Sc2Ge2Se5 (space group Cm), (010) facet, 10.9 Å film
functional: HISS
calculated smallest direct gap: 2.474 eV

KAlTi2O6 (space group C2/c)
functional: HSE06
calculated smallest direct gap: 5.107 eV

InGaSSe (space group Pmn2_1), (100) facet, 5.8 Å film
functional: HSE06
calculated smallest direct gap: 1.223 eV

barium indate (space group C2/m)
functional: optB86b-vdW
calculated smallest direct gap: 1.847 eV
expt.: Ba2In2O5 (Ima2): optical gap 2.94 eV (at an unstated temperature, by diffuse reflectance spectroscopy, on a polycrystal)

BaMo3Te3 (space group P63/m), (0001) surface, 6.8 Å film
functional: HSE06
remark: doubtful
calculated smallest direct gap: 0.307 eV

BiIn2GaS6 (space group P21/m)
functional: HSE06
calculated smallest direct gap: 2.749 eV

NaAlSe2 (space group I4/mcm), (100) facet, 15.1 Å film
functional: LDA
calculated smallest direct gap: 2.055 eV

CsK2At3 (space group P-3m1), (10-10) facet, 9.0 Å film
functional: HSE06
calculated smallest direct gap: 3.113 eV